DFT results

r²SCAN predicts that LaAlP<sub>2</sub>O<sub>6</sub> (R-3m, no. 166) (fixed LaAlB<sub>2</sub>O<sub>6</sub> cell) has a calculated lowest direct bandgap of 3.667 eV.
r2SCANh gives Cu<sub>2</sub>SiS<sub>3</sub> (Cc, no. 9) (fixed Cu<sub>2</sub>SiSe<sub>3</sub> cell) a calculated lowest direct bandgap of 2.304 eV.
PBEsol0 gives Mg<sub>5</sub>Se<sub>4</sub>Te (R3m, no. 160) a calculated lowest direct bandgap of 2.947 eV.
HSE06 predicts that aluminum arsenate (C222<sub>1</sub>, no. 20) (-3% biaxial strain parallel to (001)) has a calculated lowest direct bandgap of 6.244 eV and a reciprocal of the direction-averaged inverse hole effective mass of 2.642 m₀.
HSE06 gives Al6GaP4As3 (R3m) (-0.8% biaxial strain in the (0001) plane) a calculated lowest direct bandgap of 2.769 eV, a strain-induced change in total energy of 1.711 meV per atom and an average of the two in-plane principal stresses (tension taken as positive) of -1.565 GPa.
PBEsol predicts that Li<sub>10</sub>SiP<sub>2</sub>Se<sub>12</sub> (P4<sub>2</sub>mc, no. 105) has a calculated lowest direct bandgap of 1.363 eV.
HSE06 predicts that silver aluminium sulfide (R3m, no. 160) has a calculated lowest direct bandgap of 2.814 eV and a total energy with respect to the Ama2 structure of -24.30 meV per atom. Experimentally, AgAlS2 (chalcopyrite, I-42d) has a band gap of 3.13 eV.
r²SCAN predicts that HfTi<sub>3</sub>O<sub>8</sub> (Immm, no. 71) (+1.6% strain applied along the [100] axis) has a calculated lowest direct bandgap of 2.492 eV.
HSE06 predicts that In<sub>2</sub>Ga<sub>3</sub>P<sub>4</sub>Sb (Cm, no. 8) ([010] axis strained by +2.4%, remaining dimensions unchanged) has a calculated lowest direct bandgap of 1.389 eV.
rVV10 predicts that C14H14N4O6 (P-1) (+3% uniaxial strain along [100]) has a calculated lowest direct bandgap of 1.880 eV.
HSE06 gives TeSe<sub>2</sub> (P4<sub>1</sub>2<sub>1</sub>2, no. 92) a calculated lowest direct bandgap of 1.570 eV and a median photon energy hν for optical transitions of 3.118 eV.
vdW-DF-cx predicts that NaAgBaFeV<sub>2</sub>O<sub>8</sub> (P3m1, no. 156) (-1% biaxial strain parallel to (0001)) (remark: doubtful: a missing or small moment may come from starting with too little spin, or none) has a calculated lowest direct bandgap of 0.884 eV.
r²SCAN predicts that bismuth niobate (C2/c, no. 15) (-0.75% biaxial strain parallel to (010)) has a calculated lowest direct bandgap of 3.019 eV. In the lab, BiNbO4 (P-1) shows an optical gap of 3.36 eV (at an unstated temperature, by diffuse reflectance, on a polycrystal).
vdW-DF3-opt2 gives AsOF (P2<sub>1</sub>, no. 4) (relaxed from P21) a calculated lowest direct bandgap of 4.232 eV.
revTPSS predicts that Al2BiSbO8 (Immm) has a calculated lowest direct bandgap of 0.647 eV.
evGW@r2SCAN predicts that SrAg2GeS2Se2 (P1) (-3% biaxial strain in the (010) plane, other dimensions held) has a calculated lowest direct bandgap of 1.221 eV.
HSE06+D3(BJ) gives Sc2GeCl2 (R-3m) (on the lattice of Y2GeCl2) a calculated lowest direct bandgap of 1.659 eV.
HSE06 gives NaSr<sub>2</sub>Fe<sub>2</sub>N<sub>3</sub> (C2/c, no. 15) (-4.5% strain applied along the [100] axis) a calculated lowest direct bandgap of 1.803 eV and a highest spin moment of any atom of 3.050 Bohr magnetons.
N12-SX predicts that Cd<sub>3</sub>Zn<sub>3</sub>S<sub>4</sub>Se<sub>2</sub> (C2/m, no. 12) has a calculated lowest direct bandgap of 1.051 eV.
PBEsol0 gives Hf<sub>2</sub>Zr<sub>2</sub>SSe<sub>7</sub> (P3m1, no. 156) (+1.5% biaxial strain parallel to (0001)) a calculated lowest direct bandgap of 2.461 eV.
r2SCAN0 predicts that chalcopyrite silver gallium telluride (+1.5% biaxial strain parallel to (001)) has a calculated lowest direct bandgap of 1.980 eV. Measurements on unstrained AgGaTe2 (chalcopyrite, I-42d) find a band gap of 1.32 eV (298 K, direct).
RS-DDH predicts that C<sub>2</sub>H<sub>4</sub>O<sub>2</sub>SSe (Pc, no. 7) (under an applied pressure of 4.5 GPa) has a calculated lowest direct bandgap of 5.247 eV.
PBEsol gives Bi<sub>2</sub>InO<sub>4</sub>F (C2/m, no. 12) (-0.8% biaxial strain parallel to (001)) a calculated lowest direct bandgap of 2.265 eV.
r²SCAN gives Pb<sub>2</sub>GaNbO<sub>6</sub> (Fm-3m, no. 225) a calculated lowest direct bandgap of 3.219 eV.
MN12-L gives strontium metaniobate (P-31m, no. 162) a calculated lowest direct bandgap of 4.639 eV. In experiments on SrNb2O6 (P21/c), the band gap is 4.18 eV (powder, UV-vis diffuse reflectance absorption edge).
HSEsol predicts that B<sub>6</sub>PBi<sub>3</sub>Sb<sub>2</sub> (P3m1, no. 156) (+1.6% strain applied along the [1-100] axis) has a calculated lowest direct bandgap of 0.289 eV.
HSE06 gives Tl<sub>2</sub>Ni<sub>3</sub>Se<sub>4</sub> (Fmmm, no. 69) (+1.2% [010]/[100] shear strain) a calculated lowest direct bandgap of 1.069 eV, a strain-induced change in total energy of 0.020 meV per atom and a shear stress τ of 0.116 GPa.
HSE06 predicts that hexagonal InGaO<sub>3</sub> (+0.75% [1-100]/[0001] shear strain) has a calculated lowest direct bandgap of 3.523 eV, a strain-induced change in total energy of 0.224 meV per atom and a shear stress τ of 0.762 GPa. In experiments on unstrained InGaO3 (β-Ga2O3 type, C2/m), the band gap is 3.3 eV (approximate).
GW (G0W0@r2SCAN) gives SrPbW<sub>2</sub>S<sub>8</sub> (I-4, no. 82) a calculated lowest direct bandgap of 2.225 eV.
HSE03 gives GeN (Pnnm, no. 58) a calculated lowest direct bandgap of 1.654 eV.
TASK gives Pb<sub>5</sub>S<sub>2</sub>SeTe<sub>2</sub> (R-3m, no. 166) a calculated lowest direct bandgap of 1.510 eV.
AM05 predicts that TlPbGeO<sub>3</sub>F (P-6m2, no. 187) (under an applied pressure of 10 GPa) has a calculated lowest direct bandgap of 2.570 eV.